Simulation summary

| crystal | symmetry | case | theory | remark | result | measured |
|---|---|---|---|---|---|---|
| Hf3Sn3N8 | P-6 | - | DFT (PBE) | without LO-TO splitting | top zone-centre optical mode 773 cm^-1 | - |
| Co2AgAl | P-6m2 | - | DFT (LDA) | - | volume 12.3 Å³/atom | - |
| 4H-silicon carbide | - | +0.5% biaxial strain in the (0001) plane | PET-OMat-S (machine-learned potential) | without LO-TO splitting | top zone-centre optical mode 896 cm^-1 | unstrained SiC (3-layer polytype, F-43m): highest zone-centre phonon = 795 cm⁻¹ (Raman) |
| LaNi2Sn2 | I4/mmm | - | DFT (LDA) | - | volume 19.7 Å³/atom | - |
| alpha-cesium lead iodide | Pm-3m | - | DFT (r2SCAN) | - | bulk elastic modulus 17 GPa | CsPbI3 (Pnma): bulk modulus = 14 GPa (powder, synchrotron XRD in a diamond anvil cell) |
| Ge3Si | P6_3mc | -0.8% biaxial strain in the (0001) plane | Tersoff (force field) | - | volume 21.7 Å³/atom | - |
| In2AsSb | P-4m2 | - | rSCAN | - | volume 31.7 Å³/atom | - |
| Mg3BIn | Pm-3m | - | DFT (PBE) | - | electronic density of states near the Fermi level (within about 0.2 eV) 0.420 states/eV per atom | - |
| hexagonal antiperovskite NaBa3N | - | - | DFT (PBEsol) | - | volume 40.9 Å³/atom | - |
| Sr3Ru2SnO9 | P4/mmm | -1% biaxial strain in the (110) plane | DFT (PBE) | - | spin polarization around the Fermi energy -18.06 %; maximum atom-resolved spin moment 1.401 Bohr magnetons; strain energy 2.636 meV/atom; half-trace of the in-plane stress tensor (compression negative) -3.048 GPa | - |
| NaSbO3 | P4/mbm | - | BLYP | - | calculated Eg (direct) 1.821 eV | NaSbO3 (ilmenite, R-3): band gap = 3.6 eV |
| CaZrAs2 | R-3m | - | MACE-MPA-0 (machine-learned potential) | - | E_form -1.18 eV/atom | - |
| Zn2Cd2SeTe3 | C2 | - | DFT (PBE) | - | me* 0.08 m₀ | - |
| GeInSbTe4 | - | isolated sheet | PET-MAD-S 1.6 (machine-learned potential) | - | E_form -0.19 eV/atom | - |
| Gd2TiAlO6 | P4/mmm | - | SevenNet-l3i5 (machine-learned potential) | - | volume 11.2 Å³/atom | - |
| HgAlGaS4 | P2 | +4.5% shear strain between [010] and [100] | DFT (PBEsol) | - | strain energy 4.606 meV/atom; shear stress 1.479 GPa | - |
| Ga3NO3 | R-3m | - | CHGNet 0.3.0 (machine-learned potential) | - | volume 10.6 Å³/atom | - |
| Mg2PtCd | P63/mmc | - | DFT (LDA) | - | calculated VBM–CBM gap 0.00 eV | - |
| BaAlGeH | P3m1 | -2.25% uniaxial strain along [0001] | DFT (PBEsol) | doubtful | average high-frequency dielectric constant 15.90; isotropically averaged refractive index n(λ → ∞) 3.987 | - |
| TiGeO4 | P-4m2 | on the lattice of HfGeO4 | GW (G₀W₀@PBE) | - | calculated Eg (direct) 2.146 eV | - |
| MnNiZn2 | P4/mmm | - | r2SCAN+rVV10 | - | magnetic moment 0.78 μB per atom | - |
| CaPb9Co2 | P6/mmm | on the lattice of CaMg9Co2 | DFT (PBEsol) | - | mean nearest-neighbor separation 2.777 Å; first-shell ⟨d⟩ at the Pb site 3.049 Å | - |
| BiSe3 | P4/mmm | on the lattice of AuSe3 | r2SCAN+D3(BJ) | - | electronic density of states near the Fermi level (within about 0.2 eV) 0.469 states/eV per atom | - |
| trigonal tellurium | - | +3.6% uniaxial strain along [0001] | rev-vdW-DF2 | - | strain energy 6.267 meV/atom; σ_uniaxial (tensile > 0) 1.693 GPa | - |